## Na3PS4 [P-43m]
r2SCAN+rVV10 results
formation energy: -0.97 eV atom⁻¹

## ordered Mg2Cd0.5Zn0.5N2 [Cmmm]
r²SCAN results
formation energy: -0.58 eV atom⁻¹

## RbNa2AuS2 [C2/m]
HSE06 results
formation energy: -1.02 eV atom⁻¹

## V3CrSiB4 [Pmmn], no spin
PBE results
formation energy: -0.68 eV atom⁻¹

## MnPtGa [Ima2]
r²SCAN results
formation energy: -0.59 eV atom⁻¹

## AuScO2 [P63/mmc]
HSE06 results
formation energy: -2.32 eV atom⁻¹

## NaSr2LaSe4 [Cmmm]
r²SCAN results
formation energy: -2.20 eV atom⁻¹

## Ca2Ni3Be [R-3m]
r²SCAN results
formation energy: -0.08 eV atom⁻¹

## VI2 [Pnnm]
r²SCAN results
formation energy: -0.77 eV atom⁻¹
experiment: VI2 (P-3m1): formation enthalpy -251.5 kJ/mol (298 K)

## Li2CdSiSe4 [I-4]
HSEsol results
formation energy: -0.94 eV atom⁻¹

## U2N2S [P-3m1]
r²SCAN results
formation energy: -1.89 eV atom⁻¹

## MgBeI4 [I41/a]
r²SCAN results
formation energy: -0.91 eV atom⁻¹

## TlCuCrF6 [C2/c]
r2SCAN+rVV10 results
formation energy: -2.46 eV atom⁻¹

## Cs3Fe2W9O30 [P1]
r2SCAN+U results
formation energy: -2.19 eV atom⁻¹

## CrMnSi [P3m1]
PBEsol results
formation energy: -0.31 eV atom⁻¹

## NiTeSe [P3m1]
r²SCAN results
formation energy: -0.27 eV atom⁻¹

## Ti2SiO6 [Fdd2]
r2SCAN+U results
formation energy: -3.10 eV atom⁻¹

## NiTa2Se7 [C2/m]
r²SCAN results
formation energy: -0.64 eV atom⁻¹

## ordered In0.75Al0.25Sb [I-42m]
r²SCAN results
formation energy: -0.25 eV atom⁻¹

## Li2CrN2 [Pna21]
r²SCAN results
formation energy: -0.69 eV atom⁻¹

## BaCdSn [P-62m]
r²SCAN results
formation energy: -0.57 eV atom⁻¹

## TlCu3Br4 [I-42m]
r2SCAN+rVV10 results
formation energy: -0.39 eV atom⁻¹

## LiPdSn2Bi2 [F222]
PBE results
formation energy: -0.23 eV atom⁻¹

## CoZnGe [Fddd]
r²SCAN results
formation energy: -0.02 eV atom⁻¹

## Rb2Ni3Se4 [Fmmm]
r2SCAN+rVV10 results
formation energy: -0.75 eV atom⁻¹

## Fe2Cr3S6 [R-3]
PBE results
formation energy: -0.56 eV atom⁻¹

## ClF5 [Pnma]
r²SCAN results
formation energy: -0.67 eV atom⁻¹

## KCrF3 [C2/m]
r²SCAN results
formation energy: -2.88 eV atom⁻¹

## TiW4C5 [R-3m], NSP calculation
r²SCAN results
formation energy: -0.33 eV atom⁻¹

## CsFeO3 [P-1]
r2SCAN+U results
formation energy: -1.41 eV atom⁻¹

## DyRh3PtPb [R3m]
r²SCAN results
formation energy: -0.54 eV atom⁻¹

## RbSb [P21/c]
r2SCAN+rVV10 results
formation energy: -0.57 eV atom⁻¹
experiment: RbSb (P212121): formation enthalpy -100 kJ/mol, or -0.5182 eV/atom (298.15 K, National Bureau of Standards selected value)